Calculated properties

At the HSE06 level, NiPdIn2 (space group Pmm2) (-0.5% biaxial strain in the (001) plane) shows a mean atomic volume of 16.3 Å³/atom.

According to LAK, Sc2AuGa3 (space group P3m1) has a theoretical electronic band gap of 0.00 eV.

At the r2SCAN level, Nb2WSi3C6 (space group P3m1) (ε_[1-100] = -1%, uniaxial) shows a mean atomic volume of 11.9 Å³/atom.

According to HSE06, pyrite-type TiO2 (space group Pa-3) has a theoretical minimum direct band gap of 3.241 eV, a directionally averaged hole effective mass (harmonic mean) of 0.778 m_e and a median of the optical transition energies of 6.013 eV. As measured, TiO2 (anatase, I41/amd) has a smallest direct gap of 3.5 eV and a hole mass of 0.8 m_e (298 K).

According to OFR2, L12 Ni3Sn (space group Pm-3m) (biaxially strained by +0.5% in the (001) plane) has a theoretical electronic band gap of 0.00 eV. As measured, unstrained Ni3Sn (P63/mmc) has a band gap of 0 eV (a metal, no gap).

According to SCAN+rVV10, CaInSn4 (space group Immm) has a mean atomic volume of 27.0 Å³/atom.

According to optPBE-vdW, Mn3FeZn2Al2 (space group Fmmm) has a density of states N(E) averaged over approximately E_F ± 0.2 eV of 0.606 states/eV per atom, a spin polarisation in the vicinity of the Fermi level of -40.66 % and a maximum spin magnetic moment on a single atom of 2.658 μ_B.

At the HSE06 level, K4NiO4 (space group C2/m) (spins ferromagnetic) shows a net magnetization of 0.22 μB/atom.